DFT results

According to r2SCAN+rVV10, Rb2PbCeS4 [P2/m, #10] has a density of states effective mass for electrons of 24 m₀, a 300 K effective density of conduction-band states N_C of 3e+21 per cm³, an energy of the next conduction band above the lowest one of 0.00 eV, an effective hole mass of 0.94 m₀, a hole DOS effective mass of 1.2 m₀ and an effective valence band density of states (300 K) of 3.3e+19 per cm³.

According to HSE06, Cs2Ce2Se5 [Cmce] has a calculated E_g (direct) of 1.15 eV, a calculated electronic band gap E_g with SOC included of 0.91 eV and a calculated spin-orbit-corrected direct band-gap energy of 0.91 eV.

At the r2SCAN+rVV10 level, C15H14ClCuN3O6 [P-1, #2] shows an abs(C_Q) for Cl of 69.3 MHz and a highest nuclear quadrupole resonance frequency of chlorine of 34.6 MHz.

At the r2SCAN+rVV10 level, Rb2LaThS4 [P2/m, #10] shows a CIELAB lightness of 42, a CIELAB a* of 11, a color parameter b* of -2 and a chroma (C*_ab) of 11.

According to HSE06, Tl2CuCdCl6 [I4/m, #87] has a calculated E_g (direct) of 2.21 eV and a calculated electronic band gap E_g with SOC included of 2.21 eV.

According to r²SCAN, ScNb2 [I4/mmm, #139] has a formation enthalpy of 0.11 eV per atom.

According to r²SCAN, BaSiF6 [R-3m, #166] has an effective mass of conduction electrons within the a–b plane of 0.79 m₀ and an electron effective mass along [001] of 0.60 m₀.

According to r²SCAN, Ca3P6O6N8 [P-3, #147] has an elastic tensor component C15 of -3.2 GPa.

According to r2SCAN+rVV10, K5AgI6 [C2/m, #12] has a minimum Ag–I interatomic distance of 3.15 angstrom and a minimum K–I interatomic distance of 3.42 angstrom.

According to HSE06, Tl2Sr2US6 [C2/m] has a calculated E_g of 2.25 eV.

At the r2SCAN+rVV10 level, RbPtPaTe3 [Cmcm, #63] shows a formation enthalpy of -1.01 eV per atom.

According to r²SCAN, Ta3O7F [Cmmm] has a principal component of the electric field gradient at the fluorine site of 11.1 ×10²¹ V/m² and a F-site field-gradient asymmetry parameter of 0.15.

According to r2SCAN+rVV10, C14H24N6O12S2Zn [P-1, #2] has a mean Bader basin volume V_Bader of N of 13.3 Å³, a mean Bader basin volume V_Bader of H of 4.1 Å³, a mean Bader basin volume V_Bader of Zn of 8.9 Å³, a mean Bader basin volume V_Bader of C of 7.3 Å³, a mean Bader basin volume V_Bader of O of 16.0 Å³ and a mean Bader basin volume V_Bader of S of 15.1 Å³.

According to r²SCAN, YScNi2B2C2 [P4mm, #99] has a (ρλ)_max (worst transport axis) of 26.8 ×10⁻¹⁶ Ω m².

According to r2SCAN+U, CsK2YbCr2O8 [Cm] has a magnetisation μ_0M of 0.050 T and a spin polarization at E_F of 100 %.

At the r²SCAN level, Y2Mn3RuSi4 [P-4m2] shows a ruthenium site moment of 0.08 μ_B.

At the HSE06 level, C4H12AlN [P21/c, #14] shows a calculated E_g of 6.50 eV.

According to r2SCAN+U, CeYAl2O6 [Imm2, #44] has a minimum Al–O interatomic distance of 1.89 angstrom, a minimum Y–O interatomic distance of 2.29 angstrom and a minimum Ce–O interatomic distance of 2.34 angstrom.

According to r²SCAN, Er2(SeO3)3 [P-1, #2] has a number of 5d electrons per erbium atom in filled states of 1.2, a mean energy of the filled erbium 5d states measured from the valence band edge of -3.28 eV, a number of 4p electrons per selenium atom in filled states of 2.1, a mean energy of the filled selenium 4p states measured from the valence band edge of -4.72 eV, a number of 2p electrons per oxygen atom in filled states of 4.9 and a mean energy of the filled oxygen 2p states measured from the valence band edge of -2.52 eV.

According to r²SCAN, Fe4Co [Fmmm] has an absorption cross section per particle volume (C_abs/V) for a small sphere immersed in water, 400 to 700 nm of 15 μm²/μm³ and an absorption cross section per particle volume (C_abs/V) for a small sphere immersed in water, 700 to 1350 nm of 5.5 μm²/μm³.

According to r²SCAN, Ti4FeN2 [Cmcm, #63] (remark: metallic, and in good metals electrons carry most of the heat) has a K/G of 1.56, a longitudinal sound velocity of 8.62 km s⁻¹, a transverse sound velocity of 5.07 km s⁻¹, a v_m of 5.62 km s⁻¹, a characteristic Debye temperature Θ of 737 K and a minimal lattice thermal conductivity (k_min) of 2.0 W/m-K.

At the r²SCAN level, Ti4Pd3Cu2 [C2/m, #12] shows a number of 3d electrons per titanium atom in filled states of 2.9, a normalized first moment of the occupied Ti 3d projected density of states about E_F of -1.74 eV, a number of 4d electrons per palladium atom in filled states of 9.2, a normalized first moment of the occupied Pd 4d projected density of states about E_F of -3.76 eV, a number of 3d electrons per copper atom in filled states of 9.7 and a normalized first moment of the occupied Cu 3d projected density of states about E_F of -3.20 eV.

At the r²SCAN level, BaInGe [P3m1, #156] shows a shear modulus of 29.5 GPa, an E-modulus of 70.9 GPa, a transverse contraction ratio of 0.20, a density ρ of 5.66 g/cm3, a K of 38.9 GPa and a universal elastic anisotropy (A_U) of 0.57.

At the r²SCAN level, KMg(NH)(NH2) [Pnma, #62] shows a V/N of 12.0 Å³/atom. When it is measured, the volume is 12.10 Å³/atom (298 K, diffraction).